Relaxed structures from a DFT study of Au on Zr's site in Pb2ZrTiO6 (R3m)

They can include metastable forms and reference structures, such as a clean host or a free molecule. Learned potentials proposed many of the starting structures, and made any amorphous part.

A periodic cell (1 Au, 36 O, 12 Pb, 6 Ti and 5 Zr atoms, charge +1), relaxed in DD-RSH-CAM with forces of up to 0.11 eV/Å left:
60
Lattice="5.7339 -6.621 -4.7477 -2.867 8.2762 -4.7477 5.7339 6.621 4.7477" pbc="T T T"
O 4.338 2.558 -7.799
Pb 3.09 4.814 -7.179
Ti 2.742 1.576 -6.16
O 5.739 -1.672 -5.272
O 4.304 0.892 -5.343
O 2.895 3.314 -5.315
O 4.329 5.795 -5.324
O 7.127 5.757 -5.291
O 1.417 5.872 -5.262
Pb 5.697 3.306 -4.765
Pb 2.927 -1.655 -4.686
Pb -0.011 3.271 -4.656
Pb 2.822 8.27 -4.744
Zr 2.817 4.964 -3.87
Zr 8.605 5.024 -3.867
Zr 5.799 0 -3.848
O 1.355 9.075 -3.064
O 4.206 -0.757 -2.89
O 5.724 1.79 -2.879
O 1.311 4.087 -2.87
O 4.414 4.211 -2.872
O 2.882 6.755 -2.856
O 8.608 6.772 -2.85
O 7.287 -0.918 -2.848
O 7.097 4.118 -2.805
O 4.164 9.092 -2.822
O 7.312 9.114 -2.817
Pb 2.913 1.461 -2.532
Pb 8.714 1.872 -2.375
Pb 5.621 6.337 -2.448
Pb 0.017 6.915 -2.436
Pb 2.59 11.454 -2.426
Ti 2.85 -1.787 -1.484
Ti 5.793 3.27 -1.487
Ti 0.003 3.385 -1.463
Ti 8.591 -1.514 -1.393
Ti 2.986 8.225 -1.403
O 2.798 0.078 -0.623
O 4.305 2.433 -0.596
O 1.46 2.53 -0.555
O 5.695 4.938 -0.554
O 1.425 7.49 -0.606
O 2.827 9.908 -0.553
O 8.611 -0.002 -0.455
O 7.17 2.502 -0.536
O 10.045 2.504 -0.529
O 4.277 7.43 -0.483
O 7.2 7.441 -0.453
O 4.336 12.424 -0.489
Pb 0.063 0.064 0.003
Pb 2.855 4.871 0.014
Au 2.869 1.662 0.601
Zr 8.604 1.641 0.99
Zr 5.712 6.541 0.971
O 2.929 3.244 1.723
O 8.638 3.435 1.94
O 7.269 5.748 1.908
O 5.696 8.321 1.903
O 4.322 10.634 1.922
O 4.211 5.636 1.951

A periodic cell (1 Au, 36 O, 12 Pb, 6 Ti and 5 Zr atoms, net moment 1 μB), relaxed in DD-RSH-CAM with forces of up to 0.11 eV/Å left:
60
Lattice="5.7339 -6.621 -4.7477 -2.867 8.2762 -4.7477 5.7339 6.621 4.7477" pbc="T T T"
O 3.927 2.551 -7.63
Pb 2.97 4.907 -7.157
Ti 2.906 1.636 -6.18
O 5.755 -1.692 -5.299
O 4.279 0.877 -5.299
O 2.755 3.309 -5.283
O 4.292 5.77 -5.344
O 7.111 5.768 -5.325
O 1.396 5.85 -5.282
Pb 5.884 3.293 -4.782
Pb 2.892 -1.601 -4.687
Pb 0.184 3.277 -4.709
Zr 5.787 -0.019 -3.876
Zr 2.946 4.979 -3.853
Zr 8.691 4.987 -3.896
O 1.299 9.004 -3.002
O 7.282 -0.967 -2.878
O 4.222 -0.783 -2.869
O 5.874 1.744 -2.945
O 1.353 4.134 -2.882
O 4.423 4.089 -2.88
O 7.136 4.087 -2.903
O 2.759 6.748 -2.856
O 7.082 8.982 -2.854
O 4.089 9.09 -2.873
O 8.483 6.7 -2.846
Pb 0.282 6.718 -2.49
Pb 2.942 1.593 -2.418
Pb 8.584 1.848 -2.411
Pb 6.004 6.667 -2.446
Ti 2.834 -1.741 -1.48
Ti -0.027 3.337 -1.478
Ti 5.779 3.379 -1.534
Ti 8.566 -1.545 -1.433
Ti 2.995 8.232 -1.44
O 4.459 2.423 -0.702
O 2.789 0.031 -0.579
O 1.47 2.519 -0.564
O 7.241 2.519 -0.604
O 5.775 4.959 -0.566
O 1.446 7.439 -0.612
O 2.75 9.904 -0.577
O 8.576 -0.019 -0.524
O 10.091 2.443 -0.532
O 7.172 7.434 -0.539
O 4.298 7.482 -0.516
O 4.32 12.415 -0.521
Pb 5.577 0.084 -0.024
Pb 11.394 0.093 0.017
Pb 2.847 4.824 0.018
Au 2.769 1.6 0.702
Zr 8.515 1.697 0.93
Zr 5.726 6.581 0.934
O 2.922 3.24 1.766
O 8.638 3.442 1.918
O 4.22 5.63 1.903
O 7.267 5.746 1.876
O 5.794 8.348 1.884
O 4.349 10.629 1.932
Pb 5.38 3.227 2.29

A periodic cell (1 Au, 36 O, 12 Pb, 6 Ti and 5 Zr atoms, charge -1), relaxed in DD-RSH-CAM with forces of up to 0.12 eV/Å left:
60
Lattice="5.7339 -6.621 -4.7477 -2.867 8.2762 -4.7477 5.7339 6.621 4.7477" pbc="T T T"
Pb 2.778 1.776 -9.376
O 3.783 2.474 -7.444
Pb 2.985 4.85 -7.133
Ti 2.906 1.627 -6.139
O 4.292 5.751 -5.359
O 5.752 -1.697 -5.295
O 7.115 5.78 -5.341
O 1.399 5.851 -5.278
O 4.246 0.831 -5.214
O 2.676 3.307 -5.206
Pb 5.901 3.268 -4.814
Pb 2.888 -1.586 -4.689
Pb 0.203 3.273 -4.71
Zr 5.786 -0.037 -3.892
Zr 8.703 4.997 -3.896
Zr 2.948 4.976 -3.849
O 5.971 1.736 -3.013
O 7.142 4.08 -2.966
O 1.336 9.018 -3.007
O 7.292 -0.988 -2.9
O 4.44 4.099 -2.906
O 1.334 4.179 -2.861
O 2.751 6.746 -2.864
O 4.072 9.104 -2.887
O 4.24 -0.778 -2.845
O 8.434 6.665 -2.803
O 6.967 8.94 -2.846
Pb 0.295 6.699 -2.517
Pb 5.98 6.733 -2.452
Pb 3.013 1.597 -2.404
Pb 8.591 1.837 -2.443
Ti 5.833 3.428 -1.574
Ti 2.841 -1.729 -1.472
Ti -0.014 3.315 -1.468
Ti 2.979 8.241 -1.466
Ti 8.569 -1.544 -1.447
O 4.61 2.385 -0.847
O 2.847 0.025 -0.586
O 1.471 2.523 -0.561
O 7.318 2.576 -0.644
O 1.436 7.425 -0.645
O 2.732 9.909 -0.593
O 8.555 -0.018 -0.542
O 10.129 2.417 -0.496
O 5.781 4.965 -0.547
O 7.077 7.433 -0.522
O 4.263 7.492 -0.514
O 4.334 12.435 -0.503
Pb 5.542 0.107 -0.059
Pb 2.867 4.822 0.03
Au 2.793 1.603 0.689
Zr 8.485 1.722 0.91
Zr 5.743 6.593 0.936
O 2.941 3.252 1.766
O 8.635 3.448 1.913
O 4.214 5.644 1.895
O 7.275 5.755 1.884
O 5.784 8.368 1.892
O 4.32 10.626 1.952
Pb 5.345 3.222 2.262

A periodic cell (1 Au, 36 O, 12 Pb, 6 Ti and 5 Zr atoms, charge -3), relaxed in DD-RSH-CAM:
60
Lattice="5.7339 -6.621 -4.7477 -2.867 8.2762 -4.7477 5.7339 6.621 4.7477" pbc="T T T"
Pb 2.827 1.704 -9.422
O 3.674 2.679 -7.577
Ti 2.848 1.665 -6.17
O 5.679 -1.66 -5.372
O 4.334 5.725 -5.36
O 1.492 5.762 -5.397
O 4.248 0.839 -5.313
O 2.724 3.247 -5.209
O 7.168 5.874 -5.243
Pb 0.075 3.303 -4.776
Pb 2.951 -1.632 -4.74
Pb 5.74 3.319 -4.643
Zr 5.822 0.001 -3.925
Zr 2.89 5.011 -3.89
Zr 8.604 4.964 -3.911
O 4.316 -0.952 -2.998
O 7.237 -0.908 -2.871
O 5.796 1.737 -2.904
O 4.373 4.122 -2.889
O 7.083 4.137 -2.869
O 1.288 4.22 -2.941
O 2.797 6.748 -2.892
O 8.703 6.702 -2.887
O 7.043 8.834 -2.91
O 1.872 9.233 -2.92
Au -0.107 9.29 -2.893
O 4.321 8.996 -2.771
Pb 5.749 -3.194 -2.462
Pb 8.717 1.45 -2.456
Pb -0.042 6.385 -2.489
Pb 5.738 6.84 -2.459
Pb 2.888 1.61 -2.199
Ti 2.826 -1.761 -1.553
Ti -0.041 3.276 -1.553
Ti 8.625 -1.673 -1.507
Ti 5.816 3.371 -1.493
Ti 2.895 8.224 -1.495
O 3.071 -0.139 -0.741
O 4.4 2.535 -0.681
O 1.42 2.638 -0.707
O 8.555 0.045 -0.607
O 10.085 2.406 -0.597
O 7.114 7.406 -0.604
O 1.435 7.47 -0.616
O 4.311 7.468 -0.561
O 2.805 9.932 -0.567
O 7.15 2.52 -0.536
O 5.697 4.933 -0.488
O 4.401 12.388 -0.52
Pb 5.386 0.117 -0.155
Pb 2.898 4.459 -0.087
Zr 8.505 1.62 0.842
Zr 5.742 6.57 0.875
O 8.702 3.383 1.817
O 7.304 5.721 1.842
O 5.753 8.414 1.807
O 3.155 3.621 1.943
O 4.374 10.723 1.851
O 4.244 5.987 2.008
Pb 5.465 3.114 2.214

A periodic cell (1 Au, 36 O, 12 Pb, 6 Ti and 5 Zr atoms, charge -2, net moment 1 μB), relaxed in DD-RSH-CAM with forces of up to 0.11 eV/Å left:
60
Lattice="5.7339 -6.621 -4.7477 -2.867 8.2762 -4.7477 5.7339 6.621 4.7477" pbc="T T T"
Pb 2.842 1.713 -9.414
O 3.732 2.693 -7.583
Ti 2.843 1.67 -6.157
O 5.678 -1.623 -5.405
O 4.326 5.735 -5.366
O 1.477 5.776 -5.392
O 4.242 0.872 -5.31
O 7.152 5.816 -5.289
O 2.718 3.271 -5.219
Pb 0.049 3.301 -4.788
Pb 2.915 -1.596 -4.735
Pb 5.747 3.313 -4.626
Zr 5.815 -0.017 -3.934
Zr 2.9 5.009 -3.902
Zr 8.608 4.984 -3.905
O 4.298 -0.93 -2.984
O 7.244 -0.973 -2.904
O 5.838 1.717 -2.917
O 4.394 4.118 -2.897
O 7.107 4.091 -2.891
O 1.262 4.265 -2.943
O 8.649 6.724 -2.893
O 2.771 6.75 -2.904
O 7.071 8.885 -2.905
O 1.895 9.271 -2.927
Au -0.059 9.429 -2.915
O 4.335 8.969 -2.791
Pb 5.727 -3.208 -2.458
Pb 0.063 6.353 -2.486
Pb 8.595 1.557 -2.424
Pb 5.758 6.852 -2.449
Pb 2.88 1.593 -2.182
Ti -0.07 3.254 -1.562
Ti 2.824 -1.737 -1.53
Ti 8.615 -1.658 -1.496
Ti 5.807 3.38 -1.493
Ti 2.912 8.23 -1.49
O 3.053 -0.12 -0.671
O 4.421 2.525 -0.691
O 1.389 2.635 -0.711
O 8.581 0 -0.627
O 10.052 2.438 -0.587
O 7.186 2.476 -0.593
O 4.316 7.442 -0.566
O 7.113 7.423 -0.585
O 1.435 7.479 -0.637
O 2.863 9.923 -0.565
O 5.759 4.93 -0.502
O 4.384 12.404 -0.52
Pb 5.416 0.112 -0.15
Pb 2.876 4.446 -0.052
Zr 8.517 1.645 0.857
Zr 5.704 6.561 0.89
O 8.65 3.395 1.831
O 5.7 8.406 1.827
O 3.067 3.393 1.923
O 4.226 5.777 1.94
O 7.295 5.759 1.865
O 4.372 10.749 1.856
Pb 5.514 3.17 2.25

A periodic cell (1 Au, 36 O, 12 Pb, 6 Ti and 5 Zr atoms, charge -1, net moment 2 μB), relaxed in DD-RSH-CAM:
60
Lattice="5.7339 -6.621 -4.7477 -2.867 8.2762 -4.7477 5.7339 6.621 4.7477" pbc="T T T"
O 4.067 2.486 -7.603
Pb 2.925 4.869 -7.138
Ti 2.904 1.636 -6.215
O 5.72 -1.658 -5.323
O 4.296 0.863 -5.313
O 2.805 3.299 -5.315
O 1.415 5.775 -5.328
O 4.308 5.77 -5.325
O 7.154 5.811 -5.313
Pb 5.759 -6.545 -4.698
Pb 2.885 -1.652 -4.708
Pb 0.062 3.321 -4.72
Pb 5.788 3.291 -4.725
Zr 5.751 -0.024 -3.859
Zr 2.891 4.959 -3.858
Zr 8.637 4.99 -3.871
O 4.214 -0.871 -2.896
O 7.26 -0.898 -2.869
O 5.786 1.749 -2.913
O 1.326 4.118 -2.9
O 4.387 4.06 -2.886
O 7.086 4.101 -2.901
O 2.832 6.694 -2.866
O 8.557 6.72 -2.868
O 1.497 8.92 -2.867
O 4.178 9.045 -2.88
O 7.169 9.023 -2.878
Pb 8.627 1.683 -2.393
Pb 5.83 6.679 -2.398
Pb 0.174 6.785 -2.434
Pb 2.878 1.634 -2.323
Ti 2.851 -1.721 -1.501
Ti 8.572 -1.632 -1.463
Ti 5.764 3.335 -1.514
Ti -0.024 3.357 -1.5
Ti 2.916 8.277 -1.466
O 2.852 -0.068 -0.625
O 8.587 0 -0.581
O 1.396 2.53 -0.631
O 4.379 2.459 -0.617
O 7.188 2.498 -0.606
O 10.041 2.472 -0.584
O 5.737 4.956 -0.591
O 1.453 7.43 -0.574
O 7.173 7.433 -0.584
O 4.311 7.469 -0.581
O 2.803 9.915 -0.581
O 4.301 12.38 -0.577
Pb 5.611 0.044 0.029
Pb 2.872 4.891 0.053
Au 2.841 1.653 0.817
Zr 8.555 1.656 0.885
Zr 5.743 6.616 0.892
O 8.629 3.407 1.849
O 5.747 8.37 1.849
O 2.966 3.473 1.889
O 7.245 5.714 1.851
O 4.23 5.756 1.883
O 4.357 10.666 1.866
Pb 5.523 3.31 2.339

A periodic cell (36 O, 12 Pb, 6 Ti and 6 Zr atoms), relaxed in HSE06:
60
Lattice="5.7339 -6.621 -4.7477 -2.867 8.2762 -4.7477 5.7339 6.621 4.7477" pbc="T T T"
O 4.176 2.459 -7.615
Ti 2.93 1.679 -6.226
O 5.745 -1.656 -5.325
O 4.278 0.854 -5.289
O 2.811 3.318 -5.307
O 1.422 5.824 -5.315
O 4.304 5.788 -5.32
O 7.154 5.811 -5.315
Pb 2.869 -1.611 -4.742
Pb 0.092 3.316 -4.747
Pb 5.828 3.329 -4.745
Zr 5.745 0.016 -3.867
Zr 2.925 4.971 -3.859
Zr 8.656 4.983 -3.863
O 4.225 -0.863 -2.871
O 7.241 -0.91 -2.877
O 5.786 1.752 -2.876
O 4.388 4.069 -2.853
O 7.108 4.097 -2.892
O 1.34 4.153 -2.882
O 2.804 6.72 -2.866
O 8.535 6.723 -2.864
O 1.482 9.038 -2.879
O 7.189 9.023 -2.879
O 4.19 9.064 -2.869
Pb 5.742 -3.241 -2.404
Pb 2.857 1.626 -2.417
Pb 8.579 1.762 -2.416
Pb 0.196 6.616 -2.44
Pb 5.915 6.695 -2.437
Ti 2.865 -1.653 -1.48
Ti 8.606 -1.616 -1.481
Ti 0.011 3.321 -1.481
Ti 5.714 3.334 -1.479
Ti 2.922 8.287 -1.483
O 2.865 0.009 -0.582
O 8.589 -0.008 -0.559
O 1.447 2.507 -0.576
O 4.342 2.475 -0.552
O 7.184 2.501 -0.583
O 10.07 2.46 -0.56
O 5.747 4.96 -0.559
O 1.445 7.443 -0.572
O 7.17 7.457 -0.573
O 2.811 9.939 -0.583
O 4.308 12.418 -0.564
O 4.288 7.487 -0.544
Pb 5.71 0.029 -0.007
Pb 11.415 0.042 0.002
Pb 2.871 4.966 0.011
Zr 2.854 1.656 0.885
Zr 8.579 1.687 0.885
Zr 5.735 6.634 0.882
O 2.898 3.406 1.868
O 8.608 3.427 1.876
O 4.225 5.747 1.889
O 7.261 5.767 1.869
O 5.813 8.386 1.871
O 4.364 10.658 1.888
Pb 5.67 3.342 2.336

A periodic cell (1 Au, 36 O, 12 Pb, 6 Ti and 5 Zr atoms, net moment 1 μB), relaxed in HSE06 with forces of up to 0.20 eV/Å left:
60
Lattice="5.7339 -6.621 -4.7477 -2.867 8.2762 -4.7477 5.7339 6.621 4.7477" pbc="T T T"
O 4.424 2.375 -7.725
O 1.647 2.489 -7.613
Ti 2.77 1.628 -6.192
O 5.732 -1.665 -5.298
O 4.303 0.825 -5.316
O 2.999 3.292 -5.322
O 7.144 5.731 -5.316
O 1.429 5.789 -5.292
O 4.343 5.78 -5.317
Pb 5.615 3.298 -4.775
Pb 2.882 -1.613 -4.714
Zr 5.761 -0.009 -3.851
Zr 2.813 4.951 -3.876
Zr 8.548 5.018 -3.881
O 4.221 -0.859 -2.881
O 5.68 1.741 -2.856
O 1.336 4.041 -2.887
O 4.411 4.138 -2.878
O 2.953 6.698 -2.861
O 1.759 9.144 -2.858
O 7.255 -0.948 -2.848
O 7.144 4.028 -2.801
O 8.684 6.745 -2.843
O 4.373 8.982 -2.848
Pb 6.035 -3.346 -2.473
Pb 2.863 1.563 -2.451
Pb 5.491 6.627 -2.463
Pb -0.179 6.768 -2.473
Pb 8.635 1.856 -2.439
Pb 2.732 11.453 -2.449
Ti 2.908 -1.744 -1.478
Ti 5.776 3.321 -1.49
Ti -0.019 3.38 -1.518
Ti 8.629 -1.556 -1.434
Ti 2.839 8.248 -1.445
O 1.298 2.409 -0.663
O 2.963 0.037 -0.566
O 9.962 2.543 -0.59
O 5.733 4.946 -0.556
O 4.293 7.39 -0.569
O 8.646 -0.025 -0.515
O 7.118 2.44 -0.517
O 4.267 2.535 -0.541
O 1.447 7.493 -0.538
O 7.178 7.49 -0.517
O 2.977 9.922 -0.526
O 4.341 12.476 -0.502
Pb 5.779 0.047 0.007
Pb 0.158 0.088 -0.032
Pb 2.87 4.851 -0.006
Pb 5.623 9.912 -0.011
Au 2.945 1.617 0.705
Zr 8.678 1.686 0.922
Zr 5.694 6.582 0.918
O 2.791 3.259 1.786
O 5.579 8.359 1.832
O 8.555 3.437 1.918
O 4.206 5.622 1.889
O 7.269 5.838 1.906
O 4.349 10.736 1.866

A periodic cell (36 O, 12 Pb, 6 Ti and 6 Zr atoms), relaxed in DD-RSH-CAM with forces of up to 0.14 eV/Å left:
60
Lattice="5.7339 -6.621 -4.7477 -2.867 8.2762 -4.7477 5.7339 6.621 4.7477" pbc="T T T"
O 4.164 2.449 -7.622
Ti 2.941 1.675 -6.231
O 5.76 -1.664 -5.345
O 4.268 0.851 -5.295
O 2.806 3.316 -5.317
O 1.411 5.818 -5.332
O 4.29 5.791 -5.334
O 7.139 5.802 -5.325
Pb 2.859 -1.602 -4.725
Pb 0.125 3.306 -4.743
Pb 5.857 3.308 -4.739
Zr 5.747 0.008 -3.874
Zr 2.944 4.967 -3.859
Zr 8.667 4.981 -3.866
O 4.225 -0.873 -2.888
O 7.24 -0.912 -2.886
O 5.784 1.742 -2.895
O 1.348 4.147 -2.899
O 4.4 4.069 -2.861
O 7.12 4.074 -2.899
O 2.783 6.718 -2.876
O 8.514 6.717 -2.87
O 7.167 9.01 -2.899
O 1.482 9.051 -2.896
O 4.189 9.051 -2.874
Pb 5.738 -3.241 -2.384
Pb 2.872 1.629 -2.393
Pb 8.56 1.774 -2.409
Pb 0.217 6.581 -2.43
Pb 5.943 6.734 -2.44
Ti 2.857 -1.662 -1.487
Ti 8.598 -1.609 -1.484
Ti 0.001 3.31 -1.492
Ti 5.711 3.346 -1.489
Ti 2.926 8.28 -1.486
O 2.867 0.003 -0.595
O 8.589 -0.016 -0.567
O 1.433 2.489 -0.59
O 4.328 2.477 -0.571
O 7.175 2.487 -0.593
O 10.061 2.463 -0.573
O 5.747 4.943 -0.558
O 1.437 7.449 -0.59
O 4.277 7.478 -0.552
O 7.159 7.461 -0.585
O 2.802 9.932 -0.586
O 4.302 12.426 -0.569
Pb 5.694 0.03 0.007
Pb 11.406 0.05 0.014
Pb 2.87 4.952 0.026
Zr 2.84 1.648 0.882
Zr 8.561 1.694 0.882
Zr 5.725 6.633 0.881
O 2.887 3.399 1.853
O 8.595 3.428 1.869
O 4.222 5.73 1.88
O 7.258 5.77 1.856
O 5.795 8.384 1.858
O 4.371 10.667 1.885
Pb 5.649 3.338 2.36

A periodic cell (1 Au, 36 O, 12 Pb, 6 Ti and 5 Zr atoms, net moment 1 μB), relaxed in DD-RSH-CAM with forces of up to 0.19 eV/Å left:
60
Lattice="5.7339 -6.621 -4.7477 -2.867 8.2762 -4.7477 5.7339 6.621 4.7477" pbc="T T T"
O 4.429 2.403 -7.73
O 1.653 2.475 -7.614
Ti 2.763 1.621 -6.185
O 5.708 -1.65 -5.315
O 4.301 0.838 -5.32
O 2.985 3.285 -5.326
O 1.432 5.802 -5.291
O 4.358 5.772 -5.33
O 7.157 5.756 -5.321
Pb 5.607 3.283 -4.754
Pb 2.879 -1.613 -4.684
Zr 2.806 4.958 -3.875
Zr 8.541 5.022 -3.882
Zr 5.76 -0.018 -3.841
O 7.253 -0.966 -2.856
O 4.213 -0.851 -2.883
O 5.702 1.743 -2.869
O 1.318 4.064 -2.903
O 4.399 4.122 -2.889
O 2.973 6.7 -2.862
O 4.372 8.995 -2.867
O 1.789 9.149 -2.876
O 7.13 4.046 -2.811
O 8.706 6.749 -2.849
Pb 6.071 -3.367 -2.455
Pb 2.845 1.583 -2.42
Pb 8.624 1.862 -2.411
Pb 5.489 6.613 -2.44
Pb -0.189 6.753 -2.438
Pb 2.752 11.452 -2.42
Ti 2.915 -1.745 -1.474
Ti 5.775 3.322 -1.496
Ti -0.031 3.388 -1.526
Ti 8.639 -1.546 -1.432
Ti 2.845 8.237 -1.433
O 1.29 2.446 -0.693
O 2.918 0.031 -0.577
O 4.276 2.507 -0.568
O 9.966 2.54 -0.597
O 5.7 4.942 -0.568
O 4.292 7.402 -0.573
O 8.633 -0.018 -0.522
O 7.123 2.457 -0.532
O 1.45 7.49 -0.548
O 7.175 7.473 -0.528
O 2.959 9.918 -0.536
O 4.348 12.456 -0.515
Pb 0.184 0.095 -0.014
Pb 5.814 0.061 0.023
Pb 2.876 4.83 0.016
Pb 5.619 9.917 0.006
Au 2.963 1.604 0.704
Zr 8.699 1.687 0.933
Zr 5.691 6.583 0.924
O 2.824 3.245 1.771
O 5.592 8.36 1.821
O 8.578 3.439 1.914
O 4.194 5.634 1.887
O 7.257 5.817 1.892
O 4.332 10.723 1.852
